Computed values

| formula | space group | system | method | remark | result | measured |
|---|---|---|---|---|---|---|
| SnSi4C3Ge2 | I-4m2 | - | PET-OMat-S (machine-learned potential) | - | frequency of the lowest Γ-point optical mode (negative values denote imaginary frequencies) 90.03 cm⁻¹ | - |
| HfZrTiN3 | P3m1 | W substituting for Hf, 1 in 4 | PET-OMAD-S (machine-learned potential) | - | energy of substitution 3.75 eV | - |
| WMo2 | P-3m1 | (10-10) surface, 11.5 Å film | PBEsol | - | mean NN distance 2.611 Å; height difference between the highest and lowest nuclei in the film 9.924 Å; minimum nearest-neighbour distance 2.518 Å | - |
| VPt3 | Pm-3m | - | PBE | - | unit-cell parameter a 3.919 Å; density ρ 17.55 g/cm3; mean NN distance 2.771 Å; minimum nearest-neighbour distance 2.771 Å | a = 3.879 Å (diffraction) |
| NiBiP | Pca21 | (100) surface plane, film thickness 9.0 Å | PBEsol | - | γ_surf 0.42 J/m2 | - |
| zinc-blende BP | F-43m | (110) surface, 8.0 Å film | PBEsol+D3(BJ) | - | electron affinity (EA) 5.24 eV | - |
| PbFe2TiO6 | R3 | neutral native Pb interstitial, supercell of 40 atoms | PBEsol | - | largest displacement magnitude among host-lattice atoms 2.032 Å | - |
| ZnSiCS | R3m | (11-20) surface plane, film thickness 8.2 Å | PBEsol | - | calculated E_gap 0.76 eV | - |
| Ba3W2O9 | R-3c | K-on-Ba substitution, site fraction 1/6 | LDA | - | unit-cell parameter a 10.03 Å; unit-cell edge length c 13.71 Å; average bond length at the dopant site (12 nearest neighbors) 2.922 Å; ΔV_atom/V_atom 0.223 % | - |
| Hf2TiVO8 | Pm | In-on-Hf substitution (site 1 of 2), site fraction 1/4 | PBE | - | unit-cell parameter a 6.113 Å; unit cell dimension b 3.824 Å; unit-cell edge length c 9.520 Å; average bond length at the dopant site (5 nearest neighbors) 2.121 Å; ΔV_atom/V_atom -0.325 % | - |
| GeSi2N4 | I-42d | neutral native Si interstitial, supercell of 28 atoms | PBE | - | largest displacement magnitude among host-lattice atoms 0.581 Å | - |
| Bi3SbS3Te3 | Pm | 2D sheet, 2L | HSE06@PBE | - | calculated E_gap 0.77 eV | - |
| ZrTi3 | P63/mmc | - | r²SCAN | - | electronic DOS in a window of about ±0.2 eV centered on the Fermi energy 0.985 states/eV per atom | - |
| Mg2CdO3 | Immm | (010) surface, 4.4 Å film | PBEsol | - | γ_surf 0.75 J/m2 | - |
| 2H-SnS2 | P-3m1 | sheet, 4 layers | LDA (VWN) | - | directionally averaged hole effective mass (harmonic mean) 1.834 m_0 | - |
| K2ZrO3 | Pnma | Ba substituting for K, 1 in 8 | SCAN | doubtful: it includes the strain energy of another functional's geometry | energy of substitution 0.40 eV | - |
| Ge3Si3N8 | C2 | - | r²SCAN | - | unit-cell parameter a 9.356 Å; unit cell dimension b 6.633 Å; unit-cell edge length c 6.572 Å | - |
| In2AlGaAs3Sb | Pm | - | r²SCAN | doubtful: it includes the strain energy of another functional's geometry | ΔH_mix relative to In2Ga2As3Sb (Pm) and In2Al2As3Sb (Pm) -3.378 meV atom⁻¹ | - |
| Li4SrP2 | R-3m | - | PBEsol | - | unit-cell parameter a 4.252 Å; unit-cell edge length c 23.26 Å; density ρ 2.425 g/cm3; mean NN distance 2.585 Å; minimum nearest-neighbour distance 2.466 Å | - |
| V2WC3 | P-62c | - | PBE | - | electronic DOS in a window of about ±0.4 eV centered on the Fermi energy 0.758 states/eV per atom | - |
| antifluorite Li2S | Fm-3m | (111) surface, 9.9 Å film | PBE | - | VBM depth below vacuum 4.67 eV | - |
| stannite Cu2ZnSnS4 | - | In-on-Sn substitution, site fraction 1/4 | PBEsol | - | energy of substitution -0.31 eV | - |
| GaAlN2 | Pmn21 | As substituting for N (next to 1 Al and 3 Ga), 1 in 16 | SCAN | doubtful: it includes the strain energy of another functional's geometry | energy of substitution 4.08 eV | - |
| willemite-II Si3N4 | I-43d | neutral N vacancy, 28-atom cell | PBEsol | - | average outward relaxation of the first-neighbor shell around the defect -0.068 Å; largest displacement magnitude among host-lattice atoms 0.079 Å | - |